Benchmark for Cu3Mo2O8(OH)2 (P21/c)

Volume. Calculations give 12.27 Å³/atom with r2SCAN and 12.33 Å³/atom with r2SCAN+U. In the lab it is 12.34 Å³/atom (diffraction).

Density. Calculations give 4.33 g/cm³ with r2SCAN and 4.31 g/cm³ with r2SCAN+U. In the lab it is 4.29 g/cm³ (lindgrenite, calculated from measured unit cell, X-ray cell) and 4.26 g/cm³ (lindgrenite, single crystal, measured specific gravity).